{"formula": "W2ZnMgO8", "sg": "P2", "xc": "DFT (PBE)", "cell volume per atom [Å^3/atom]": 11.4}
{"formula": "GaAl5N6", "sg": "P31m", "case": "-2% biaxial strain in the (11-20) plane", "xc": "SevenNet-l3i5 (machine-learned potential)", "cell volume per atom [Å^3/atom]": 10.5}
{"formula": "SiC7", "sg": "P-43m", "case": "+0.8% biaxial strain in the (001) plane", "xc": "MEAM (force field)", "cell volume per atom [Å^3/atom]": 6.0}
{"formula": "Ti2NbHfO8", "sg": "Cmmm", "xc": "DFT (r2SCAN)", "cell volume per atom [Å^3/atom]": 11.4}
{"formula": "Sn2Pb2Ag", "sg": "Ccc2", "xc": "DFT (r2SCAN)", "cell volume per atom [Å^3/atom]": 27.6}
{"formula": "ZrHfSiGe", "sg": "Pmm2", "xc": "DFT (PBE)", "cell volume per atom [Å^3/atom]": 18.6}
{"formula": "BaCaTi2O6", "sg": "Fm-3m", "xc": "DFT-LDA", "cell volume per atom [Å^3/atom]": 11.7}
{"formula": "rock-salt MgS", "sg": "Fm-3m", "xc": "DFT (r2SCAN)", "cell volume per atom [Å^3/atom]": 17.5, "observed": "volume 17.61 Å³/atom (diffraction)"}
{"formula": "CdZnSe2", "sg": "R3m", "case": "+2% biaxial strain in the (0001) plane", "xc": "vdW-DF-cx", "cell volume per atom [Å^3/atom]": 25.9}
{"formula": "ruthenium(IV) oxide", "sg": "I41/amd", "xc": "PET-MAD-S 1.6 (machine-learned potential)", "cell volume per atom [Å^3/atom]": 11.9, "observed": "RuO2 (P42/mnm): volume 10.46 Å³/atom (diffraction)"}
{"formula": "AlScLa2O6", "sg": "I4/m", "case": "biaxial ε∥ = +1%, (100) plane", "xc": "DFT (PBEsol)", "cell volume per atom [Å^3/atom]": 12.0}
{"formula": "NbTaCN", "sg": "P3m1", "case": "uniaxial strain ε = -1.2% along [0001]", "xc": "DFT (r2SCAN)", "cell volume per atom [Å^3/atom]": 11.1}
{"formula": "SiGe5N8", "sg": "Pm", "case": "+2% biaxial strain in the (001) plane", "xc": "PET-OMAD-S (machine-learned potential)", "cell volume per atom [Å^3/atom]": 12.3}
{"formula": "MoTiPb2O6", "sg": "I4/m", "xc": "DFT-LDA", "cell volume per atom [Å^3/atom]": 12.0}
{"formula": "ordered Mg0.5Zn0.5O", "sg": "R-3m", "case": "uniaxial strain ε = -2% along [1-100]", "xc": "rigid-ion Morse (force field)", "cell volume per atom [Å^3/atom]": 9.2}
{"formula": "beta-BiI", "sg": "C2/m", "case": "+1% uniaxial strain along [100]", "xc": "r²SCAN+D3(BJ)", "cell volume per atom [Å^3/atom]": 41.0, "observed": "unstrained BiI (C2/m): volume 39.78 Å³/atom (diffraction)"}